With DFT (r2SCAN), we obtain for the W2CuTmO8 (010) surface (No. 13) (remark: 4f levels left out) an ionisation energy of 5.09 eV. With DFT (r2SCAN), we obtain for Ni5Mo (No. 12) a net spin moment of 0.00 μB per atom. With hybrid DFT (HSE06), we obtain for NbCuO3 (No. 12) a calculated E_gap of 2.24 eV. In experiments on it, the band gap is 2.0 eV. With DFT (r2SCAN), we obtain for AuCa (No. 63) a compression modulus of 53 GPa. With derived from HSE06, and from the study of self-trapping (r2SCAN+rVV10, with the carrier's self-interaction removed), with any spin-orbit correction, we obtain for Na2Se2O7 (No. 2) a calculated separation of the self-trapped hole level from the CBM (any SOC correction included in the gap) of 1.86 eV. Calculations on YAP (yttrium monoaluminate) with r2SCAN+rVV10 yield a mass per unit volume of 5.39 g/cm^3, an energy above the lowest-energy combination of other phases of -18 meV/atom and a cohesive energy of 7.04 eV/atom. Measurements on it find a density of 5.35 g/cm³ (orthorhombic perovskite). With DFT (r2SCAN), we obtain for In2RhBa (No. 63) a mass per unit volume of 7.46 g/cm^3, an energy above the lowest-energy combination of other phases of -13 meV/atom, a cohesive energy of 3.66 eV/atom and a D(E_F) of 0.44 per eV per atom. Calculations on the (01-12) surface of Zr2Mn3Ir (R-3m) with DFT (r2SCAN) yield an electron work function of 3.89 eV. Calculations on Cu3FeTi8 (No. 123) with DFT (r2SCAN) yield a compression modulus of 139 GPa. Calculations on BiCu5Y12 (No. 71) with DFT (r2SCAN) yield a net spin moment of 0.05 μB per atom. Calculations on the (11-20) surface of WRu5 (P-62m) with DFT (r2SCAN) yield a surface formation energy of 3.01 J/m^2. With hybrid DFT (HSE06), we obtain for beta'-Mo9O26 a calculated E_g^dir of 0.12 eV. With vdW-DF-cx, we obtain for BiYTe3 (No. 160) an enthalpy of formation of -0.81 eV/atom. Calculations on the Cu3SiO4 (001) surface (No. 66) with r2SCAN+U+rVV10 yield a surface formation energy of 1.20 J/m^2. With r2SCAN+rVV10, we obtain for the HfPdTe2 (010) surface (No. 53) a surface formation energy of 0.18 J/m^2. Calculations on ZnAl2S4 (zinc aluminum sulfide) (No. 82) with DFT (r2SCAN) yield a conduction-band density of states effective mass of 0.56 m0, a hole DOS mass of 4.00 m0, a minimum CB to CB+1 separation ΔE_min around the CBM of 0.10 eV, a minimum directional electron effective mass of 0.38 m0, an electron effective mass in the heaviest direction of 0.86 m0 and a splitting between the spin-up and spin-down conduction band minima of 0.00 eV.